Calculated properties

Q: What does DFT-PBEsol give for rhombohedral KNbO3 (R3m) (remark: without LO-TO splitting)?
A: The highest-frequency Γ mode without LO–TO splitting is 568 cm-1.
Experimentally, KNbO3 (R3m) has a highest zone-centre phonon of 600 cm⁻¹ (A1(TO) frequency).

Q: What does revPBE give for trigonal GaBNP (No. 156) (biaxial ε∥ = -1.5%, (0001) plane)?
A: The calculated min. direct gap is 0.591 eV.

Q: What does PBE+D3(BJ) give for AlBNP (R3m) (+4.5% shear strain between [1-100] and [0001])?
A: The nearest-neighbor distance averaged over all atoms is 1.761 Å, the d_min(N–first shell) is 1.591 Å and the maximum first-shell N–neighbour separation r_max is 1.591 Å.

Task: estimate the DFT (LDA) result for cubic ReSi (rhenium monosilicide) (No. 198) (remark: without LO-TO splitting).
Answer: highest-frequency Γ mode without LO–TO splitting 454 cm-1

Q: What does DFT-PBEsol give for 2H-SiC (P63mc) (-1.5% biaxial strain in the (10-10) plane)?
A: The cell length c is 4.975 Å, the density ρ is 3.296 g/cm^3, the nearest-neighbor distance averaged over all atoms is 1.868 Å, the d_min(C–first shell) is 1.868 Å, the maximum first-shell C–neighbour separation r_max is 1.878 Å and the εzz (z normal to the (10-10) plane) is 0.522 %.
Experimentally, unstrained SiC (2H (wurtzite), P63mc) has a = 3.08, c = 5.05 Å. Experimentally, unstrained SiC (2H wurtzite, P63mc) has a density of 3.2 g/cm³ (single crystal, X-ray density, X-ray diffraction).

Task: estimate the DFT-PBE result for tetragonal HfSiC2 (No. 115).
Answer: Hill shear modulus 48.31 GPa, Young's modulus E in the Hill approximation 132.6 GPa, elastic tensor component C11 325.4 GPa, elastic tensor component C12 61.27 GPa, elastic tensor component C13 125.8 GPa and elastic tensor component C33 286.2 GPa

Q: What does DFT-PBEsol give for trigonal CdAg2S2 (No. 164)?
A: The min. optical phonon freq. at Γ (imag. as negative) is 74.24 cm-1.

Q: What does DFT-PBEsol give for Cu (Fm-3m) (at 3 GPa)?
A: The K0 is 180 GPa.
When Cu (fcc, Fm-3m) at ambient pressure is measured, the bulk modulus is 138 GPa.